Calculated properties

titanium dioxide (TiO₂) (space group P3₁21, No. 152), -0.5% [11-20] uniaxial strain; mBJ (remark: doubtful); hole mass (harmonic mean over directions) 2.371 m_e [observed: unstrained TiO2 (anatase, I41/amd): hole mass = 0.8 m_e (298 K)]
ordered Al₀.₅Ga₀.₅N (space group Pmma, No. 51), same cell size and shape as AlInN₂; rev-vdW-DF2; mean distance to the nearest neighbour 1.917 Å; mean distance from the Ga site to its 3 nearest neighbours 1.959 Å
Cd3SeTe2 (space group Imm2), +2.25% biaxial strain in the (001) plane, other dimensions held; DFT (PBE); mean electron mass 0.04 electron masses
BiAuSSe (space group R3m, No. 160); LDA (VWN); density of states within about 0.2 eV of the Fermi level 0.261 states/eV per atom; mean Fermi velocity 4.214 10⁵ m/s
Cd3Zn3S4Se2 (space group P3m1); PET-MAD-S 1.6 (machine-learned potential); lowest optical phonon at the zone centre (negative if imaginary) 26.29 cm⁻¹
Ti₂WHfC₄ (space group C2/m, No. 12), sheared by +3.6% between the [100] and [010] axes; DFT (PBE); density of states within about 0.2 eV of the Fermi level 0.306 states/eV per atom; energy relative to the unstrained cell 9.641 meV/atom; shear stress 7.967 GPa
Zr6CoAlSb (space group P-62c); DFT (PBEsol); density of states within about 0.4 eV of the Fermi level 0.977 states/eV per atom; energy relative to the P-6 order 2.220 meV/atom
KCsTe (space group F-43m, No. 216); DFT-LDA; energy of formation -1.02 eV per atom
Ge₂NBr, sheet; PW91; calculated smallest direct gap 1.159 eV
tungsten phosphide (WP) (space group F-43m, No. 216); PW91; density of states within about 0.2 eV of the Fermi level 1.468 states/eV per atom; mean Fermi velocity 3.242 10⁵ m/s; energy relative to the WC type structure 964.7 meV/atom
ordered TaWGe₀.₅Si₃.₅ (space group Imm2, No. 44); AM05; volume 14.0 Å³ per atom
anti-CdCl2-type cesium oxide; DFT (PBEsol); volume 33.5 Å³ per atom [observed: volume = 33.10 Å³/atom (diffraction)]
ordered WSe₀.₅Te₁.₅ (space group P3m1, No. 156), (0001) biaxial strain, ε_∥ = -2.4%, ε_⊥ = 0; rev-vdW-DF2; mean distance to the nearest neighbour 2.667 Å; shortest distance from Se to its first shell of neighbours 2.554 Å; longest distance from Se to its first shell of neighbours 2.554 Å
Au₆K₄S₅ (space group P31m, No. 157); DFT (PBEsol); volume 27.5 Å³ per atom [observed: Au6K4S5 (P-62c): volume = 26.39 Å³/atom (diffraction)]
ordered InP₀.₅As₀.₅ (space group R3m, No. 160), -2.4% equibiaxial strain in (11-20); GFN1-xTB (tight binding); volume 26.6 Å³ per atom
ordered WS₁.₅Se₀.₅ (space group P3m1, No. 156), +1% equibiaxial strain in (0001); DFT (PBEsol); calculated band gap 0.76 eV
ZrTiI8 (space group C2), -1.5% biaxial strain in the (100) plane; HSE06 hybrid DFT; calculated band gap 1.93 eV
TaScBa₂O₆ (space group P4/mmm, No. 123), -1.2% equibiaxial strain in (001); DFT (PBE) (remark: doubtful); mean electronic relative permittivity 5.061; long-wavelength refractive index (mean over directions) 2.250
ZrZn₃Cs₂F₁₂ (space group R-3m, No. 166), +2.4% equibiaxial strain in (0001); SevenNet-l3i5 (machine-learned potential); energy relative to the unstrained cell 5.461 meV/atom; mean in-plane stress, positive in tension 1.997 GPa
bismuth tellurobromide (BiTeBr) (space group P6₃mc, No. 186); r2SCAN+D3(BJ); volume 35.3 Å³ per atom
Mg2Cd2SSeTe2 (space group Pmm2); HSE06@PBE; calculated smallest direct gap 1.869 eV
Al₆N₃AsP₂ (space group P31m, No. 157); PET-OMat-S (machine-learned potential); lowest optical phonon at the zone centre (negative if imaginary) 137.9 cm⁻¹
PtZrSe₄, sheet; HSE06 hybrid DFT; electron affinity 4.68 eV
ordered W₀.₅Mo₀.₅Se₁.₅Te₀.₅ (space group P3m1, No. 156); DFT-LDA; hole mass (harmonic mean over directions) 1.137 m_e